compound & space group & case & functional & remark & theoretical band gap [eV] & observed \\
\hline
titanium sulfide (TiS$_{3}$) & P2$_{1}$/m & on the r2SCAN+rVV10 structure & r²SCAN0 & - & 2.0 & band gap = 1.3 eV \\
B2 CsAu & - & on the r2SCAN structure & an optimally tuned hybrid with spin-orbit coupling & - & 1.5 & optical gap = 2.6 eV (optical absorption) \\
Tl$_{2}$BiP$_{2}$S$_{7}$ & C2/c & on the r2SCAN+rVV10 structure & r²SCANh & - & 2.8 & - \\
Sr(NO$_{3}$)$_{2}$ & Pa$\bar{3}$ & - & HSE06+D3 & - & 6.0 & - \\
barium bismuth indium selenide (Ba$_{2}$BiInSe$_{5}$) & Cmc2$_{1}$ & on the r2SCAN+rVV10 structure & HISS & - & 2.0 & optical gap = 1.4 eV (powder, 298 K, diffuse reflectance) \\
rutile TiO2 & P42/mnm & - & BEEF-vdW & - & 1.9 & band gap = 3.0 eV (rutile, bulk) \\
As2O5 & P212121 & - & DFT (PBE) & - & 1.5 & - \\
olivine-type Cd2GeO4 & Pnma & on the r2SCAN structure & QSGW & - & 4.7 & band gap = 3.15 eV (indirect) \\
Sr2Co2O5 & Ima2 & - & r²SCAN0 & - & 4.0 & - \\
A-type Pr$_{2}$O$_{3}$ & P$\bar{3}$m1 & on the r2SCAN structure & HISS & 4f levels left out & 5.9 & band gap = 3.8 eV (hexagonal) \\
Pb7O4(BO3)Br3 & C2/c & on the r2SCAN structure & HSE06 with spin-orbit coupling & - & 2.6 & - \\
iridium arsenide (IrAs$_{3}$) & Im$\bar{3}$ & - & r²SCAN+D4 & - & 0.4 & - \\
cubic CsSnCl$_{3}$ & Pm$\bar{3}$m & - & hybrid DFT (HSE06) & - & 1.4 & band gap = 2.83 eV (cubic perovskite, powder, 300 K, UV-visible diffuse reflectance) \\
PbVO$_{2}$(SeO$_{3}$)F & Pbca & on the r2SCAN structure & DD-RSH-CAM with spin-orbit coupling & - & 5.3 & PbVO2(SeO3)F (orthorhombic): band gap = 2.69 eV \\
zinc indium telluride (ZnIn$_{2}$Te$_{4}$) & I$\bar{4}$ & on the r2SCAN+rVV10 structure & PBE0 & - & 2.3 & band gap = 1.4 eV (roughly, a direct gap, at an unstated temperature, by optical absorption) \\
weissbergite (TlSbS2) & P-1 & on the r2SCAN+rVV10 structure & G0W0 from HSE06 & - & 2.3 & band gap = 1.54 eV (300 K, indirect, electroabsorption) \\